DFT results

| Formula | Symmetry | Case | Method | Remark | Atomic volume [A^3/atom] | observed |
|---|---|---|---|---|---|---|
| Cu3Au-type PtNi3 | - | - | DFT-r2SCAN | - | 12 | - |
| tetragonal In3Al2N5 | I-4m2, #119 | - | DFT-r2SCAN | - | 13 | - |
| Cd2Sb2O7 | C2/m | - | DFT (LDA) | doubtful: it relaxed to a cell whose proportions differ from the given one's by over 8% | 15 | - |
| hexagonal NbPtSi | P63mc, #186 | - | DFT-PBEsol | - | 15 | NbPtSi (Pnma): volume = 15.00 Å³/atom (diffraction) |
| orthorhombic W3Ta8Mo | Immm, #71 | - | DFT-r2SCAN | - | 17 | - |
| trigonal RbK5P2 | P3m1, #156 | biaxial ε∥ = +0.75%, (0001) plane | DFT (LDA) | - | 33 | - |
| trigonal NaGeAs | P3m1, #156 | - | SCAN+rVV10 | - | 23 | - |
| monoclinic PbCdSn2Se4 | P2/m, #10 | [100] axis strained uniaxially by -0.75% | r2SCAN+SOC | - | 27 | - |
| cubic RbNa2As | Fm-3m, #225 | - | AM05 | - | 27 | - |
| tetragonal V2Ir3Ga | P4/mmm, #123 | - | r2SCAN+SOC | - | 14 | - |
| tetragonal MgZnSn2As4 | I-4, #82 | biaxial ε∥ = +1%, (100) plane | DFT-HSE06 | - | 27 | - |
| rhombohedral Ge3Si2 | R-3m, #166 | - | PET-OMAD-S (machine-learned potential) | - | 22 | - |
| orthorhombic YLuCo2C2 | Fmmm, #69 | - | MACE-MPA-0 (machine-learned potential) | - | 15 | - |
| PtSe | R3m | - | SevenNet-0 (machine-learned potential) | - | 20 | - |
| monoclinic BaW2O6 | C2/m, #12 | - | DFT-r2SCAN | - | 15 | - |
| AlB2-type TiB2 | P6/mmm, #191 | [11-20] axis strained uniaxially by -2.25% | CHGNet 0.3.0 (machine-learned potential) | - | 9 | unstrained TiB2 (P6/mmm): volume = 8.59 Å³/atom (diffraction) |
| monoclinic Sr2CrNbO6 | C2/m, #12 | [010] axis strained uniaxially by +2% | CAM-B3LYP | not the ground state | 12 | - |
| cubic Pb6SiO8 | F-43m, #216 | - | DFT-PBEsol | - | 20 | - |
| wurtzite BP | P63mc | +2% uniaxial strain along [11-20] | DFT-PBEsol | - | 12 | unstrained BP (F-43m): volume = 11.77 Å³/atom (diffraction) |
| trigonal Se | P3121 | at 2 GPa | r2SCAN+D3(BJ) | - | 24 | Se (P3121) at ambient pressure: volume = 27.26 Å³/atom (diffraction) |
| tetragonal BaAlGaTe4 | P-42m, #111 | - | DFT-PBEsol | - | 34 | - |
| tetragonal W4Rh | I4/m, #87 | - | SevenNet-l3i5 (machine-learned potential) | - | 16 | - |
| orthorhombic LaSeCl | Pmmn, #59 | - | r2SCAN+rVV10+SOC | - | 29 | - |
| tetragonal HfZrN2 | P4/mmm, #123 | - | PET-OMat-S (machine-learned potential) | - | 12 | - |
| K2NiF4-type Ba2RuO4 | I4/mmm | - | SevenNet-l3i5 (machine-learned potential) | - | 16 | - |
| cubic BaSrCdMoO6 | F-43m, #216 | - | DFT-PBEsol | - | 14 | - |
| rhombohedral ZrOHI | R-3m, #166 | under 8 GPa pressure | r2SCAN+D3(BJ) | - | 14 | - |
| La3AlO | P4/mmm | - | DFT (LDA) | - | 23 | - |
| orthorhombic Sn | Cmce, #64 | - | CHGNet 0.3.0 (machine-learned potential) | doubtful: it relaxed to a cell whose proportions differ from the given one's by over 8% | 29 | Sn (I41/amd): volume = 27.05 Å³/atom (diffraction) |
| orthorhombic VNi5 | Cmmm, #65 | - | DFT-HSE06 | doubtful: the cells may be in different spin or electronic states, so their differences needn't come from the stated change | 11 | - |
| Ba2ReH7 | Cm | -1.6% biaxial strain in the (001) plane | PET-OMat-S (machine-learned potential) | - | 14 | - |
| tetragonal RuAl2 | I4/mmm, #139 | [001] axis strained uniaxially by +2.25% | AM05+SOC | - | 14 | - |